Crystal, Space group, Case, Theory, Remark, Result, experiment
Pt2SiAs, P21/m, -, r²SCAN, -, G 48 GPa; Young's modulus E 129 GPa, -
Y2RuO5(O2), No. 26, -, r2SCAN+rVV10, -, net magnetization 0.20 μB/atom, -
Mn3RhH, No. 115, -, r²SCAN, -, computed VBM–CBM gap 0.00 eV, -
CuGa3O5, P4/nmm, -, r²SCAN, -, density 5.83 g/cc; E_compound − E_competing phases 290 meV atom⁻¹; cohesive energy Ec 4.50 eV/atom; DOS(EF) 0.10 per eV per atom, -
wurtzite-derived Mg2SbN3, Cmc21, (110) surface, r2SCAN+rVV10, -, specific surface energy 1.93 J/m^2, -
Sn2OBr2·H2O, No. 77, -, r2SCAN+rVV10, -, average volume per atom 20.3 A^3/atom, -
KSr2Ti2OsO9, No. 11, -, r2SCAN+U, -, formation enthalpy -2.83 eV/atom, -
Cu20Fe2O13, No. 5, -, HSE06, -, formation enthalpy -0.64 eV/atom, -
Ca2CoO4, No. 14, -, HSE06, -, formation enthalpy -2.15 eV/atom, -
CaRu2Ge2, I4/mmm, -, r²SCAN, -, G 56 GPa; Young's modulus E 144 GPa, -
Mg3RuO5, No. 8, -, r²SCAN, the magnetic order is undecided, largest atom-resolved magnetic moment 1.46 μB; μ0M 0.06 T; magnitude of the spin polarization at the Fermi level 90 %; energy of the lowest non-ferromagnetic order relative to the ferromagnetic state -5 meV per magnetic atom, -
CuAuGe, Pnma, -, r²SCAN, -, net magnetization 0.00 μB/atom, -
Ra4AcThMo2O12, No. 6, -, HSE06, -, Young's modulus E from the HSE06 hybrid functional 107 GPa; HSE06 shear modulus G 41 GPa; incompressibility 97 GPa, -
PbSb2O6-type MnSb2O6, -, -, HSE06, -, computed VBM–CBM gap 2.91 eV, "MnSb2O6 (P321): band gap 1.78 eV (nanostructure, photoacoustic spectroscopy)"
Mg3SnP2Se2, No. 47, -, r2SCAN+rVV10, -, net magnetization 0.00 μB/atom, -
Cs2SnI4Cl2, I4/mmm, -, r²SCAN, -, average volume per atom 42.2 A^3/atom, -
CoNb4SiTe4, No. 72, -, r2SCAN+rVV10, -, G 27 GPa; Young's modulus E 67 GPa, -
Ru2AgP3, No. 11, no spin, r2SCAN+rVV10, -, formation enthalpy -0.49 eV/atom, -
Al2WO5, No. 2, -, r²SCAN, -, computed VBM–CBM gap 1.08 eV, -
MgAuInS2, No. 11, -, r2SCAN+rVV10, -, net magnetization 0.00 μB/atom, -
Li9Ca2AlNF13, No. 107, -, HSE06, -, computed lowest direct bandgap 4.05 eV, -
FeTe2, No. 62, "double counting: fixed, bands: r2scan, kelvin: 600", r2SCAN+DMFT at 600 K with a fixed double counting, -, "smaller of the magnetic-ion shares of the valence and conduction band edge states in DMFT, taken as 0 when no gap exists or a wide band sets it 0.00 %", -
MgB2O4, No. 82, -, HSE06, -, computed VBM–CBM gap 8.63 eV, -
Li2CaB6Te2, No. 41, -, r2SCAN+rVV10, -, G 25 GPa; Young's modulus E 63 GPa, -